Simulation summary

quartz (SiO2) (P3221, no. 154), -1% biaxial strain in the (0001) plane / DFT-PBE (remark: without LO-TO splitting) / highest optical phonon frequency at Γ 1134 1/cm; vs experimental value: unstrained SiO2 (P3221): highest zone-centre phonon 1157 cm⁻¹ (1.5 K, infrared reflectivity fit)
1T-NbTe2 (P-3m1, no. 164), +3% biaxial strain in the (0001) plane, other dimensions held / vdW-DF-C09 (remark: without LO-TO splitting) / highest optical phonon frequency at Γ 238 1/cm; vs experimental value: unstrained NbTe2 (monoclinic distorted 1T, C2/m): highest zone-centre phonon 254.1 cm⁻¹ (Raman spectroscopy)